DFT results

In the lab, Mo3Sb7 (Im-3m) shows a = 9.568 Å (polycrystal, diffraction).
Task: estimate the r2SCANh result for Mo3Sb7 (Im-3m).
Answer: a 9.582 angstrom